First-principles data

According to PBE+D3(BJ), trigonal Sn2SSe3 [P-3m1, #164] has a mean atomic volume of 24.8 Å³/atom.

At the r2SCAN level, BaNi2As2 [C2/m] shows a density of states within about 0.2 eV of the Fermi energy of 0.653 states/eV per atom.

According to HSEsol, Ag2Se [Cmcm] (started as Cmcm) has a calculated VBM–CBM gap of 1.17 eV. Experimentally, Ag2Se (P212121) has a band gap of 0.15 eV.

According to PBE, orthorhombic Au2SnSe3 [Imm2, #44] (remark: doubtful: it includes the strain energy of another functional's geometry) has a heat of formation of -0.10 eV per atom.

At the optB88-vdW level, trigonal HfNb2N3 [P-3m1, #164] shows a density of states within about 0.2 eV of the Fermi energy of 0.437 states/eV per atom.

At the PET-OMat-S (machine-learned potential) level, MoO2Se [P4/mmm] (remark: without LO-TO splitting) shows a highest phonon wavenumber at q = 0 (without LO–TO splitting) of 541 cm^-1.

According to PET-OMat-S (machine-learned potential), Zr3PtS8 [R-3m] (-1% biaxial strain in the (11-20) plane) has an E_strain of 1.123 meV per atom and an average in-plane stress (tensile positive) of -0.830 GPa.

At the PET-MAD-S 1.6 (machine-learned potential) level, orthorhombic KYPt2Bi2 [Pmm2, #25] shows a lowest zone-center optical phonon frequency (negative if imaginary) of -27.76 cm^-1.

According to LDA, rhombohedral AuMnC2O6 [R-3, #148] (pressurized to 10 GPa) has a mean atomic volume of 9.4 Å³/atom.

According to PET-OMat-S (machine-learned potential), D022 MoAl3 has an elastic constant C11 of 128.1 GPa, an elastic constant C12 of 177.8 GPa, an elastic constant C13 of 84.20 GPa, an elastic constant C33 of 245.5 GPa and an elastic constant C44 of 84.29 GPa.

According to MEAM (force field), orthorhombic MnCo3 [Cmmm, #65] has a G_VRH of 52.04 GPa, a Young's modulus (Voigt–Reuss–Hill average) of 142.8 GPa, a VRH Poisson's ratio of 0.372, a polycrystalline longitudinal sound velocity of 5.459 km/s, an aggregate shear-wave velocity VS of 2.467 km/s and a Debye temperature from elastic constants of 369.6 K.

According to LDA, monoclinic Cd2ZnCl6 [C2/m, #12] ((010) biaxial strain, ε = +0.8%) has a mean atomic volume of 22.0 Å³/atom.

At the SevenNet-0 (machine-learned potential) level, W2NbSi6 [Fmmm] shows a mean atomic volume of 14.2 Å³/atom.

At the PET-OMat-S (machine-learned potential) level, cubic GdPtHgZn [F-43m, #216] shows an elastic constant C11 of 87.70 GPa, an elastic constant C12 of 77.74 GPa and an elastic constant C44 of -76.26 GPa.

At the LDA level, hexagonal Cs2Se [P6_3/mmc, #194] (pressurized to 0.5 GPa) shows a mean atomic volume of 36.9 Å³/atom.

According to PBEsol, rhombohedral Ti3VO6 [R3, #146] (+0.75% [11-20] uniaxial strain) has a mean atomic volume of 10.1 Å³/atom.

According to r2SCAN, cubic Ba2YNbO6 [Fm-3m, #225] ((001) biaxial strain, ε = -0.75%) has an E_strain of 2.038 meV per atom and an average in-plane stress (tensile positive) of -2.587 GPa.

At the LDA (VWN) level, trigonal Fe2SeTe [P3m1, #156] shows a net magnetic moment μ of 0.00 Bohr magnetons per atom.

According to PBE, Ti2VWSi8 [C222] (-3% biaxial strain in the (001) plane, other dimensions held) has a density of states within about 0.4 eV of the Fermi energy of 0.352 states/eV per atom, an E_strain of 36.88 meV per atom and an average in-plane stress (tensile positive) of -15.21 GPa.

According to PBE, hexagonal ZrNb2N3 [P-62m, #189] has a ρ of 7.928 g/cm3, a ⟨dNN⟩ of 2.218 angstrom, a unit-cell parameter a of 5.270 angstrom, a unit cell dimension c of 5.558 angstrom and a mean distance d_avg of the 6 nearest atoms from the Zr site of 2.277 angstrom.

At the GFN1-xTB (tight binding) level, monoclinic ZrSi5N8 [Pm, #6] (remark: doubtful) shows a me* of 4.71 mₑ.

At the PBE+D3 level, hexagonal AlB5Sb6 [P-62m, #189] shows a mean atomic volume of 24.5 Å³/atom.

According to optB88-vdW, trigonal Sn2S3Se [P3m1, #156] ((0001) biaxial strain, ε = -0.5%) has a me* of 0.35 mₑ.

At the PBEsol level, tetragonal ZrTiO4 [P-4m2, #115] (pressurized to 2 GPa) (remark: doubtful) shows a hole effective mass mh* harmonically averaged over directions of 1.188 mₑ.

According to PBE, orthorhombic Rb2Se5 [P2_12_12_1, #19] (using the Cs2Se5 cell parameters) has a ⟨dNN⟩ of 2.699 angstrom and a Rb-site bond distance averaged over the first neighbor shell of 3.874 angstrom.

According to MACE-MPA-0 (machine-learned potential), monoclinic LaNbO4 ((010) biaxial strain, ε = +1%) has an E_strain of 1.929 meV per atom and an average in-plane stress (tensile positive) of 2.109 GPa.

According to AM05, ilmenite-type MgMnO3 (remark: not the ground state) has a maximum site-projected spin moment of 2.771 μB. Experiment gives it an ordered moment of 2.527 μB (for Mn, 3 K, powder neutron diffraction).

According to GW (G0W0 from LDA), WS2 [P63/mmc] has a calculated VBM–CBM gap of 1.25 eV. Experimentally, it has a band gap of 1.35 eV (indirect).

According to PBEsol, a sheet of Ga2TeSe (+2% uniaxial strain in its plane, at right angles to a shortest lattice vector) (remark: doubtful) has a CBM depth below vacuum of 4.29 eV.

According to PBEsol, cubic TiSi3Ge4 [P-43m, #215] (remark: doubtful: the gap is so narrow that the bands may be inverted) has a me* of 0.41 mₑ.

At the PBEsol level, monoclinic RbOH [P2_1/m, #11] (+1.6% (001) biaxial strain, out-of-plane dimension fixed) shows a calculated direct gap Eg,dir of 2.846 eV.

According to rSCAN, cubic Mn [Im-3m, #229] (remark: doubtful: it includes the strain energy of another functional's geometry) has an energy relative to the face-centred cubic (fcc) structure of 56.32 meV per atom.